Simulation summary

DFT (r2SCAN) predicts that CaPt7Sb2P2 in I4/mmm has a cell volume per atom of 18.9 Å3/atom.

DFT (r2SCAN) gives CsLaO4Si in #11 a cell volume per atom of 18.7 Å3/atom.

DFT (r2SCAN) predicts that Al2IrPdSn2Y3 in #38 has a cell volume per atom of 21.7 Å3/atom.

DFT (r2SCAN) predicts that the Y-Zn compound Y3Zn11 in #71 has a cell volume per atom of 17.4 Å3/atom.

DFT (r2SCAN) gives the Sr-Rh-Sn compound Sr3Rh2Sn4 in #12 a cell volume per atom of 27.3 Å3/atom.

r²SCAN+rVV10 gives Fr2MnPo2 in #72 a cell volume per atom of 47.3 Å3/atom.

r²SCAN+rVV10 gives TiS2 in R-3m a cell volume per atom of 21.2 Å3/atom. As measured, TiS2 (C2/m) has a volume of 39.12 Å³/atom (diffraction).

r²SCAN+U gives Mn2CrO4 in C2/c a cell volume per atom of 11.0 Å3/atom.